Calculated properties

We ran GGA-PBE on hexagonal ordered Ge$_{0.5}$Si$_{0.5}$O$_2$ [P6$_3$, #173] (-0.5% (0001) biaxial strain) and found that its mean atomic volume is 17 Å3/atom.

When tetragonal WTiO$_5$ [I4mm, #107] is calculated with GGA-PBEsol, the mean atomic volume is 17 Å3/atom.

When cubic OsMoTa$_2$ [Fm$\bar{3}$m, #225] is calculated with PET-OMat-S (machine-learned potential), the mean atomic volume is 16 Å3/atom.

When tetragonal niobium monophosphide [I4$_1$md, #109] (-3% [110] uniaxial strain) is calculated with HSE, the calculated band gap E$_g$ is 0.0 eV. When unstrained NbP (non-centrosymmetric tetragonal, I41md) is measured, the band gap is 0 eV (metallic, no gap).

When tetragonal HfCoBaO$_4$ [I4mm, #107] is calculated with GGA-PBEsol, the DOS near E$_F$ (about ±0.2 eV) is 0.377 states/eV per atom, the degree of spin polarisation around E$_F$ is -69.96 % and the largest local magnetic moment (spin contribution) is 1.260 Bohr magnetons.

We ran HSEsol on a 2D form of Sc$_2$PbTe$_4$ and found that its calculated smallest direct gap is 1.989 eV.

When hexagonal RuPdSi [P$\bar{6}$2m, #189] (+2% (0001) biaxial strain) is calculated with MACE-MPA-0 (machine-learned potential), the elastic strain energy is 3.830 meV per atom and the half-trace of the in-plane stress tensor (compression negative) is 1.909 GPa.

We ran GGA-PBE on tetragonal barium ferroniobate [P4/mmm, #123] (-1.5% (001) biaxial strain) and found that its lattice parameter a is 3.979 Å, its cell length c is 8.624 Å, its ρ is 6.316 g/cc, its average nearest-neighbour interatomic distance is 2.152 Å, its shortest Nb–neighbor distance in the first coordination shell is 1.984 Å and its maximum distance from Nb to its first-shell neighbors is 1.990 Å.